First-principles data

tetragonal AlCu2S2Cl (I-4m2) / r²SCAN+rVV10 / average volume per atom 18.4 A^3/atom
tetragonal ferric fluoride (FeF3) (I4/mcm) / r²SCAN+U / formation energy per atom -2.63 eV/atom [measured: FeF3 (trigonal, R-3c): formation enthalpy -1042 kJ/mol]
tolbachite (copper dichloride) / r²SCAN+rVV10 / maximum local magnetic moment 0.57 Bohr magnetons / volume magnetization μ0M 0.00 T / min(E_non-FM) − EFM -11.3 meV per magnetic atom [measured: ordered moment 0.5 μB (for Cu, at 2 K, by neutron diffraction, on a powder)]
cubic Fe6Co9Cu intermetallic (Pm-3m) / DFT (r2SCAN) / D_calc 8.52 g/cc / energy above the lowest-energy combination of other phases 35 meV per atom / cohesive energy (E_coh) 4.78 eV/atom / density of states at the Fermi energy 0.30 per eV per atom